Crystal; Symmetry; Functional; Cell volume per atom [Å³ per atom]; experiment
ScHfReIr7; #38; r²SCAN; 15.1; -
SrCa3FeO5; #10; r²SCAN+U; 13.8; -
K2CuGaP2; #84; HSE06; 25.7; -
NiMnTeO6; P312; GGA-PBE; 10.8; -
Ba2Ti2Nb3O9; #123; r²SCAN; 13.0; -
TiSi2O6; C2/c; r²SCANh; 13.9; -
L12 MnNi3; -; GGA-PBE; 11.3; volume = 11.60 Å³/atom (diffraction)
LiO3 (lithium ozonide); #138; r²SCAN; 13.5; LiO3 (Imm2): volume = 9.78 Å³/atom (diffraction)
CuCd2InSe4; #121; r²SCAN+rVV10; 26.2; -
LaReO4(SO4); #119; r²SCAN; 16.8; -
Th3Bi4; #220; r²SCAN+rVV10; 31.7; -
RbBF4 (rubidium tetrafluoroborate); #216; GGA-PBE; 18.2; RbBF4 (Pnma): volume = 15.61 Å³/atom (diffraction)
Ag2FeO3; #12; r²SCAN+U; 13.1; -
Y2CdSe4; #10; HSEsol; 26.2; -
AuAsO4; #15; GGA-PBE; 16.7; -
PdPtTe3; #166; vdW-DF3-opt2; 23.9; -